DFT results

Task: estimate the PBEsol+SOC result for the Mn-Co-Al compound Mn$_2$CoAl [F$\bar{4}$3m] (under biaxial strain of -1.5% in the (110) plane).
Answer: net spin moment 1.75 μB/atom
Experimentally, unstrained Mn2CoAl (F-43m) has a saturation moment per atom of 0.515 μB (polycrystal, 5 K, SQUID VSM magnetisation).